Simulation summary

According to r²SCAN, a (001)-cut slab of CrRh2 (~11 Å thick, outermost Cr replaced by W) has an electronic density of states near the Fermi level (within about 0.2 eV) of 0.852 states/eV per atom.

At the HSE06 level, Ge substituting for P in CsAgPSe3 (space group P21/c) (1 in 4) shows a calculated widest DOS gap near the Fermi level E_F of 2.428 eV and a calculated HOMO-LUMO energy gap ΔE_HL of 0.000 eV. Measurements on undoped CsAgPSe3 (P21/c) find a band gap of 2.55 eV (powder, 295 K, diffuse reflectance).

According to PET-OMat-S (machine-learned potential), tetragonal CaGa3Al (space group I4mm) has a formation energy of -0.33 eV per atom.

According to r²SCAN, the neutral scandium vacancy in tetragonal ScZn2Ge (space group P4/mmm) (supercell size: 32 atoms) has an average displacement of first-nearest-neighbor atoms away from the defect site of -0.133 angstrom and a maximum host-atom displacement Δr_max of 0.180 angstrom.

According to HSE06, hexagonal TiIrGe (space group P-62c) has an electronic density of states near the Fermi level (within about 0.4 eV) of 0.241 states/eV per atom.

At the r2SCAN+SOC level, a neutral In-on-Y antisite (13-fold site) in Y6RuIn2 (space group P-62m) (54-atom cell, from the pure elements) (remark: doubtful: it includes the strain energy of another functional's geometry) shows a defect formation enthalpy ΔH_f of -0.25 eV.

According to PBEsol, tetragonal V2WRh (space group P4/mmm) has a C33 of 397.1 GPa, a C44 of 96.74 GPa, a Voigt-Reuss-Hill Poisson ratio ν_VRH of 0.336, a v_L (polycrystal) of 5.689 km s⁻¹, a S-wave velocity of the polycrystalline material of 2.828 km s⁻¹ and a Debye temperature from elastic constants of 394.1 K.

At the LDA level, tetragonal ScPd14Au (space group P4/mmm) shows an electronic density of states near the Fermi level (within about 0.4 eV) of 1.374 states/eV per atom.